Calculated properties

Ba2CaS4Sr [#10], +0.75% uniaxial strain along [100]
functional: PET-OMAD-S (machine-learned potential)
remark: without LO-TO splitting
highest optical phonon frequency at Γ: 243 cm-1

In3AlAs2Sb2 [Pmm2], +3% uniaxial strain along [010]
functional: PET-OMAD-S (machine-learned potential)
remark: without LO-TO splitting
highest optical phonon frequency at Γ: 311 cm-1

cadmoselite (CdSe), +2% biaxial strain in the (10-10) plane
functional: HSEsol
remark: without LO-TO splitting
highest optical phonon frequency at Γ: 183 cm-1

orthorhombic CuGeO3 [Pmma], -0.5% biaxial strain in the (001) plane
functional: HSE06+D3(BJ)
remark: not the ground state; without LO-TO splitting
highest optical phonon frequency at Γ: 900 cm-1
experiment: unstrained CuGeO3 (orthorhombic, Pmma): highest zone-centre phonon = 880 cm⁻¹ (powder, 300 K, FT-Raman spectroscopy)

NaO3 [#4], -1% uniaxial strain along [001]
functional: PET-OMat-S (machine-learned potential)
remark: without LO-TO splitting
highest optical phonon frequency at Γ: 1053 cm-1

akimotoite (MgO3Si), +2.25% shear strain between [11-20] and [0001]
functional: MACE-MPA-0 (machine-learned potential)
remark: without LO-TO splitting
highest optical phonon frequency at Γ: 761 cm-1
experiment: unstrained MgO3Si (R-3): highest zone-centre phonon = 802 cm⁻¹ (powder, 293 K, Raman spectroscopy)

As3B2Ga2N [#8]
functional: DFT (PBEsol)
remark: without LO-TO splitting
highest optical phonon frequency at Γ: 701 cm-1

La2Fe2Al2C [C2/m], -0.8% biaxial strain in the (001) plane
functional: SevenNet-l3i5 (machine-learned potential)
remark: without LO-TO splitting
highest optical phonon frequency at Γ: 804 cm-1

B2C8HgN8 [#164], +3% biaxial strain in the (0001) plane, other dimensions held
functional: HSE06+D3
remark: without LO-TO splitting
highest optical phonon frequency at Γ: 2407 cm-1

AlInMgSe4 [#82], +1.5% biaxial strain in the (110) plane, other dimensions held
functional: r2SCAN meta-GGA
remark: without LO-TO splitting
highest optical phonon frequency at Γ: 358 cm-1

AlFe3 [#225], +1.2% biaxial strain in the (111) plane
functional: MEAM (force field)
remark: without LO-TO splitting
highest optical phonon frequency at Γ: 345 cm-1

SnSTe [I212121], -1% uniaxial strain along [100]
functional: HSE06 hybrid DFT
remark: without LO-TO splitting
highest optical phonon frequency at Γ: 336 cm-1

VGaF6 [R-3]
functional: DFT-LDA
remark: doubtful: it relaxed to a cell whose proportions differ from the given one's by over 8%; without LO-TO splitting
highest optical phonon frequency at Γ: 616 cm-1

SrSnSeTe [Pmm2]
functional: DFT (PBEsol)
remark: without LO-TO splitting
highest optical phonon frequency at Γ: 152 cm-1

TeTi5 [#65], at 4 GPa
functional: DFT (PBEsol)
remark: without LO-TO splitting
highest optical phonon frequency at Γ: 285 cm-1

3R-CuLaO2, -1.2% biaxial strain in the (0001) plane
functional: HSE06 hybrid DFT
remark: without LO-TO splitting
highest optical phonon frequency at Γ: 646 cm-1
experiment: unstrained CuLaO2 (3-layer polytype, R-3m): highest zone-centre phonon = 652 cm⁻¹ (powder, Raman)

AlPtSi [#216]
functional: DFT (PBEsol)
remark: without LO-TO splitting
highest optical phonon frequency at Γ: 297 cm-1

C4CaSe4 [#141]
functional: BEEF-vdW
remark: without LO-TO splitting
highest optical phonon frequency at Γ: 2088 cm-1

Au2CuNiSn2 [#71], at 16 GPa
functional: HSE06 hybrid DFT
remark: without LO-TO splitting
highest optical phonon frequency at Γ: 233 cm-1

MgPt3Se8 [#166]
functional: r2SCAN+D3(BJ)
remark: without LO-TO splitting
highest optical phonon frequency at Γ: 276 cm-1

chalcopyrite CuBSe2 [I-42d], -3% biaxial strain in the (100) plane
functional: r2SCAN meta-GGA
remark: without LO-TO splitting
highest optical phonon frequency at Γ: 605 cm-1

HfS6TiZr [#8]
functional: r2SCAN+D3(BJ)
remark: without LO-TO splitting
highest optical phonon frequency at Γ: 355 cm-1

VTiSiC3 [P3m1], at 6 GPa
functional: r2SCAN meta-GGA
remark: without LO-TO splitting
highest optical phonon frequency at Γ: 822 cm-1

Be4HgS5 [#160]
functional: r2SCAN meta-GGA
remark: without LO-TO splitting
highest optical phonon frequency at Γ: 656 cm-1